KCuHfS3 (Cmcm): theory against experiment

Band gap. Experiment gives 1.7 eV (optical gap, roughly, at an unstated temperature, by diffuse reflectance, on a powder). Calculations give 0.95 eV with r2SCAN+rVV10, 1.85 eV with an optimally tuned hybrid with spin-orbit coupling, 0.74 eV with vdW-DF-C09, 0.76 eV with PBE, 1.64 eV with HSE06, 0.64 eV with PBEsol, 0.98 eV with r²SCAN, 0.68 eV with LDA, 2.08 eV with DD-RSH-CAM with spin-orbit coupling, 1.91 eV with DD-r2SCANH with spin-orbit coupling and 0.94 eV with MS-PBEl.